tin monoxide (Pmn2_1) | rev-vdW-DF2 | volume per atom: 19.1 Å^3/atom; vs measured: SnO (P4/nmm): volume = 17.46 Å³/atom (diffraction)
Ag7Al (Fm-3m) | PET-OMAD-S (machine-learned potential) | Hill-averaged shear modulus GH: 38.27 GPa | VRH-averaged elastic modulus E: 103.2 GPa | C11: 145.4 GPa | C12: 96.80 GPa | C44: 51.91 GPa | Poisson's ratio (Voigt–Reuss–Hill average): 0.348
BMn3 (Pnma) | GGA-PBEsol | DOS within ~0.4 eV of EF: 0.995 states/eV per atom | spin polarisation of the electronic states near the Fermi level: 18.35 % | highest spin moment of any atom: 1.556 Bohr magnetons
SnTaTe6Zr (Cm) | rVV10 | softest optical mode frequency at q = 0 (negative if unstable): 36.75 cm-1
CdGaSbSe (R3m) | vdW-DF2 | B0: 35 GPa
Nb2Pd (Fmmm) | PET-OMat-S (machine-learned potential) | formation energy: -0.21 eV per atom
In5GaSe6 (Cm), +2% biaxial strain in the (001) plane, other dimensions held | HSE06+D3 | mean NN distance: 2.612 Å | distance from selenium to the closest atom in its first coordination shell: 2.481 Å | maximum distance from Se to its first-shell neighbors: 2.681 Å
Al2Ge2InPtSr3 (Amm2) | rMS-RPBEl (remark: doubtful: it includes the strain energy of another functional's geometry) | formation energy: -0.56 eV per atom
AgBa2CoN2 (Pmmm) | AM05 | net magnetic moment μ: 0.00 μB/atom
Se2Te4Ti3 (P-3m1) | HSEsol+SOC | theoretical bandgap: 0.00 eV
Sr2LaInTe4 (P2/m) | TPSS (remark: doubtful: it includes the strain energy of another functional's geometry) | formation energy: -1.42 eV per atom
AsO8Sc2V (I-4) | GGA-PBEsol (remark: doubtful) | hole effective mass mh* harmonically averaged over directions: 2.369 m_e
RhInCu2 (Pmm2) | r2SCAN+SOC | formation energy: -0.02 eV per atom
S5Sn6 (C2/m), +0.8% uniaxial strain along [001] | GGA-PBEsol | volume per atom: 23.6 Å^3/atom
Cu2MgI4 (Cmmm) | PET-OMAD-S+D3(BJ) (machine-learned potential) | formation energy: -0.69 eV per atom
Zr5Ge3 (P63/mcm), +2% biaxial strain in the (0001) plane | PET-MAD-S 1.6 (machine-learned potential) | volume per atom: 20.5 Å^3/atom